Simulation summary

formula, symmetry, system, method, remark, result, observed
CdPb₃Se₄, Amm2, at 1 gigapascals, hybrid DFT (HSE06), -, calculated energy band gap 0.83 eV, -
TiZrO₄, R3̄m, -, r²SCAN+rVV10, doubtful: it includes the strain energy of another functional's geometry, formation energy from the elements -3.46 eV atom⁻¹, "TiZrO4 (alloy, Pbcn): formation enthalpy -2024 kJ/mol (298 K, oxide-melt solution calorimetry)"
TaMnSe₃, P2₁/m, -, DFT (LDA), -, net magnetization 0.00 μ_B/atom, -
L21 AlCo₂Nb, -, at 2 gigapascals, PET-OMat-S (machine-learned potential), -, volume per atom 13.2 A^3/atom, -